DFT results

Cr4MnMgSe8 (I-4m2, #119), substitutional Co impurity at the Cr site (Co_Cr), 1 in 8 | evGW@r2SCAN | theoretical maximum bandgap in the neighbourhood of the Fermi energy 1.782 eV | theoretical highest occupied to lowest unoccupied eigenvalue gap 1.782 eV
Pb4Cd3SnSe8 (Pm) | BLYP | theoretical maximum bandgap in the neighbourhood of the Fermi energy 0.334 eV | theoretical highest occupied to lowest unoccupied eigenvalue gap 0.334 eV
rock-salt PbTe (Fm-3m, #225), substitutional Ni impurity at the Pb site (Ni_Pb), 1 in 16 | PBEsol+U | theoretical maximum bandgap in the neighbourhood of the Fermi energy 0.700 eV | theoretical highest occupied to lowest unoccupied eigenvalue gap 0.700 eV [experimental value: undoped PbTe (cubic, Fm-3m): band gap = 0.29 eV (300 K)]
SnCaBa2Se4 (P2/m, #10), substitutional In impurity at the Sn site (In_Sn), 1 in 4 | r2SCAN+D3(BJ) | theoretical maximum bandgap in the neighbourhood of the Fermi energy 0.712 eV | theoretical highest occupied to lowest unoccupied eigenvalue gap 0.161 eV
Pb2AcNaS4 (I4/mmm, #139) | HSE06 hybrid DFT | theoretical maximum bandgap in the neighbourhood of the Fermi energy 1.431 eV | theoretical highest occupied to lowest unoccupied eigenvalue gap 1.431 eV
Zn6Se5Te (P31m, #157), neutral Zn-site vacancy (V_Zn) (site 2 of 3), 36-atom cell | HSE06 hybrid DFT | theoretical maximum bandgap in the neighbourhood of the Fermi energy 2.311 eV | theoretical highest occupied to lowest unoccupied eigenvalue gap 0.000 eV
BiScS2 (P1, #1) | vdW-DF3-opt1 | theoretical maximum bandgap in the neighbourhood of the Fermi energy 0.303 eV | theoretical highest occupied to lowest unoccupied eigenvalue gap 0.303 eV
SnMnNa2Se4 (I-4, #82) | HSE06 hybrid DFT | theoretical maximum bandgap in the neighbourhood of the Fermi energy 2.160 eV | theoretical highest occupied to lowest unoccupied eigenvalue gap 2.160 eV | maximum site-projected spin moment 4.419 μ_B
Cu3Ag3P2S8 (P1, #1), substitutional Zn impurity at the Cu site (Zn_Cu) (site 2 of 3), 1 in 6 | evGW@r2SCAN (remark: doubtful) | theoretical maximum bandgap in the neighbourhood of the Fermi energy 0.860 eV [experimental value: undoped Ag1.5Cu1.5PS4 (alloy, Pmn21): band gap = 2.37 eV (diffuse reflectance)]
In2Ga3Al3Sb8 (P1) | r2SCAN0+SOC | theoretical maximum bandgap in the neighbourhood of the Fermi energy 1.360 eV | theoretical highest occupied to lowest unoccupied eigenvalue gap 1.360 eV
BiCu2YO2Se2 (P4mm, #99), substitutional Ti impurity at the Y site (Ti_Y), 1 in 4 | MS0 | theoretical maximum bandgap in the neighbourhood of the Fermi energy 0.475 eV | theoretical highest occupied to lowest unoccupied eigenvalue gap 0.475 eV
chalcopyrite-ordered In0.5Ga0.5As | HSE06 hybrid DFT | theoretical maximum bandgap in the neighbourhood of the Fermi energy 0.845 eV | theoretical highest occupied to lowest unoccupied eigenvalue gap 0.845 eV [experimental value: In0.5Ga0.5As (alloy): band gap = 0.8 eV (polycrystal, 100 K, direct, n = 5e16 to 2.5e18 cm-3, photoconductivity)]
SnCaAs2O8 (C2/m, #12), neutral O-site vacancy (V_O) (site 3 of 3), 48-atom cell | HSE06 hybrid DFT | theoretical maximum bandgap in the neighbourhood of the Fermi energy 3.925 eV | theoretical highest occupied to lowest unoccupied eigenvalue gap 3.925 eV
Gd2Mo3O12 (P-421m) | B3PW91 | theoretical maximum bandgap in the neighbourhood of the Fermi energy 5.305 eV | theoretical highest occupied to lowest unoccupied eigenvalue gap 5.305 eV | maximum site-projected spin moment 6.834 μ_B
Mg2InCr3S8 (R-3m), Ni substituting for Cr, 1 in 6 | PBE0-1/3 (remark: not the ground state) | theoretical maximum bandgap in the neighbourhood of the Fermi energy 1.677 eV | theoretical highest occupied to lowest unoccupied eigenvalue gap 1.677 eV | total spin magnetic moment of the cell 16 μ_B | maximum site-projected spin moment 3.014 μ_B
fergusonite lutetium niobate, substitutional antimony on the lutetium site, Sb doping level: 25% | HSE06 hybrid DFT | theoretical maximum bandgap in the neighbourhood of the Fermi energy 3.450 eV | theoretical highest occupied to lowest unoccupied eigenvalue gap 3.450 eV
CoGeTe (Pbca, #61) | r2SCAN meta-GGA | theoretical maximum bandgap in the neighbourhood of the Fermi energy 0.245 eV | theoretical highest occupied to lowest unoccupied eigenvalue gap 0.245 eV [experimental value: band gap = 0.6 eV (orthorhombic, approximate)]
AlBN2 (P3m1), Be substituting for B, 1 in 9 | r2SCAN meta-GGA | theoretical maximum bandgap in the neighbourhood of the Fermi energy 4.926 eV | theoretical highest occupied to lowest unoccupied eigenvalue gap 0.000 eV
CdI2, 2D sheet | HSE03 | theoretical maximum bandgap in the neighbourhood of the Fermi energy 3.264 eV | theoretical highest occupied to lowest unoccupied eigenvalue gap 3.264 eV
Zn2HgCd3Te6 (P3m1, #156) | SCAN+rVV10 | theoretical maximum bandgap in the neighbourhood of the Fermi energy 0.333 eV | theoretical highest occupied to lowest unoccupied eigenvalue gap 0.333 eV
BaLaNiBiO6 (Cm) | HISS | theoretical maximum bandgap in the neighbourhood of the Fermi energy 0.493 eV | theoretical highest occupied to lowest unoccupied eigenvalue gap 0.493 eV
Zn2CaTeO6 (R3, #146), substitutional Al impurity at the Zn site (Al_Zn) (site 1 of 2), 1 in 8 | HSE06 hybrid DFT | theoretical maximum bandgap in the neighbourhood of the Fermi energy 3.362 eV | theoretical highest occupied to lowest unoccupied eigenvalue gap 0.000 eV
H8CdCuO4Cl4 (P-1, #2), substitutional F impurity at the Cl site (F_Cl) (2-fold site), 1 in 12 | DD-RSH-CAM (remark: doubtful) | theoretical maximum bandgap in the neighbourhood of the Fermi energy 6.533 eV
Al3GaIn2N6 (R3, #146) | r2SCAN+D3(BJ)-ATM | theoretical maximum bandgap in the neighbourhood of the Fermi energy 1.994 eV | theoretical highest occupied to lowest unoccupied eigenvalue gap 1.994 eV
GaCoCr4S8 (F-43m, #216) | r2SCAN meta-GGA | theoretical maximum bandgap in the neighbourhood of the Fermi energy 0.227 eV | theoretical highest occupied to lowest unoccupied eigenvalue gap 0.164 eV
SrBa2B2O6 (C2/m, #12) | r2SCAN+rVV10 | theoretical maximum bandgap in the neighbourhood of the Fermi energy 4.218 eV | theoretical highest occupied to lowest unoccupied eigenvalue gap 4.218 eV
ZnCd4Mg2Se7 (R3m, #160) | r2SCANh | theoretical maximum bandgap in the neighbourhood of the Fermi energy 1.974 eV | theoretical highest occupied to lowest unoccupied eigenvalue gap 1.974 eV
Al6In2As3Sb5 (R3m, #160) | HSE06 hybrid DFT | theoretical maximum bandgap in the neighbourhood of the Fermi energy 0.480 eV | theoretical highest occupied to lowest unoccupied eigenvalue gap 0.480 eV
Ga2In3Y3N8 (Pm, #6) | GW (G0W0 from r2SCAN) | theoretical maximum bandgap in the neighbourhood of the Fermi energy 1.469 eV | theoretical highest occupied to lowest unoccupied eigenvalue gap 1.469 eV
MnN4H8Cl2 (C2/m, #12) | LDA+U | theoretical maximum bandgap in the neighbourhood of the Fermi energy 3.439 eV | theoretical highest occupied to lowest unoccupied eigenvalue gap 3.439 eV
Zn3CdS2Se2 (R3m, #160), neutral Se-site vacancy (V_Se) (next to 1 Cd and 3 Zn), 32-atom cell | HSE06 hybrid DFT | theoretical maximum bandgap in the neighbourhood of the Fermi energy 1.831 eV | theoretical highest occupied to lowest unoccupied eigenvalue gap 1.831 eV
rhombohedral BaBiO3 (R-3), Hf substituting for Ba, 1 in 8 | DFT (PBEsol) | theoretical maximum bandgap in the neighbourhood of the Fermi energy 0.579 eV | theoretical highest occupied to lowest unoccupied eigenvalue gap 0.000 eV